{"compound": "lutetium scandium oxide LuScO3", "space_group": "R3m", "system": "+3% strain along [0001], no Poisson relaxation", "method": "GGA-PBEsol", "mean NN distance [angstrom]": 2.094, "shortest center-to-vertex distance in the O coordination polyhedron [angstrom]": 2.012, "d_max from O to its first coordination shell [angstrom]": 2.307}
{"compound": "Ta3AlC2 MAX phase", "system": "biaxially strained by +2% in the (0001) plane", "method": "GGA-PBE", "average volume per atom [Å³ per atom]": 14, "observed": "unstrained Ta3AlC2 (P63/mmc): volume 13.18 Å³/atom (293 K, diffraction)"}
{"compound": "ordered LaI1.5Br1.5", "space_group": "P-6", "system": "biaxially strained by -3% in the (11-20) plane", "method": "GGA-PBEsol", "average volume per atom [Å³ per atom]": 33}
{"compound": "ordered Ta0.5Nb0.5N", "space_group": "Pm", "method": "PET-OMAD-S (machine-learned potential)", "G_Hill [GPa]": 194.9, "E_VRH [GPa]": 482.2, "ν (Hill average)": 0.237, "vL (polycrystal) [km s⁻¹]": 6.935, "polycrystalline transverse sound velocity [km s⁻¹]": 4.070, "θD from the mean sound velocity [K]": 610.5}
{"compound": "Ga3AsP2O12", "space_group": "C2", "system": "+0.8% biaxial strain in the (001) plane", "method": "r²SCAN", "remark": "doubtful", "directionally averaged hole effective mass (harmonic mean) [m0]": 3.688}
{"compound": "Hf2ZrSiS8", "space_group": "Cm", "method": "MACE-MPA-0 (machine-learned potential)", "remark": "without LO-TO splitting", "highest-frequency Γ mode without LO–TO splitting [cm⁻¹]": 433}
{"compound": "In2Ga2AsSb3", "space_group": "Cm", "method": "PET-OMat-S+D3(BJ) (machine-learned potential)", "remark": "without LO-TO splitting", "highest-frequency Γ mode without LO–TO splitting [cm⁻¹]": 229}
{"compound": "CdZnAsI", "space_group": "R3m", "system": "biaxially strained by -3% in the (0001) plane", "method": "PET-OMAD-S (machine-learned potential)", "remark": "without LO-TO splitting", "highest-frequency Γ mode without LO–TO splitting [cm⁻¹]": 264}
{"compound": "LiHgPO4", "space_group": "Pnma", "method": "r²SCAN", "calculated minimum vertical band gap [eV]": 2.090}
{"compound": "IrCu2Al3", "space_group": "Fmm2", "method": "GGA-PBEsol", "D(E) averaged from about 0.2 eV below to about 0.2 eV above EF [states/eV per atom]": 0.329}
{"compound": "WMoS4", "space_group": "P-6m2", "method": "HSE06@PBE", "calculated minimum vertical band gap [eV]": 2.079, "observed": "WMoS4 (alloy, P63/mmc): smallest direct gap 1.92 eV (80 K, reflectance)"}
{"compound": "BaSrMgReO6", "space_group": "F-43m", "method": "GGA-PBEsol", "total magnetic moment per atom [μ_B/atom]": 0.1}